DFT results

When ordered InSb₀.₈As₀.₂ [R3m, no. 160] (ε_[0001] = -3%, uniaxial) is calculated with PET-OMat-S (machine-learned potential), the volume is 34.6 Å³/atom. We ran PET-MAD-S 1.6 (machine-learned potential) on Ba₄BiSb [I4mm, no. 107] and found that its volume is 43.7 Å³/atom. We ran GGA-PBEsol on ordered Cs₀.₅Rb₀.₅Cl [P4/mmm, no. 123] and found that its volume is 31.8 Å³/atom. We ran MACE-MPA-0 (machine-learned potential) on Sr2NbAuO6 [Fm-3m] and found that its volume is 14.1 Å³/atom. We ran MACE-MPA-0 (machine-learned potential) on CuIn [R-3m] and found that its volume is 18.6 Å³/atom. When Ga₂AlNAs₂ [Cm, no. 8] is calculated with PET-OMat-S (machine-learned potential), the volume is 18.8 Å³/atom. When Na₂LiSc₃S₆ [P2/m, no. 10] (under 5 GPa pressure) is calculated with PET-MAD-S 1.6 (machine-learned potential), the volume is 17.4 Å³/atom. When CsCl-type AlRu is calculated with r²SCAN, the volume is 13.3 Å³/atom. Measurements on it find a volume of 13.39 Å³/atom (diffraction).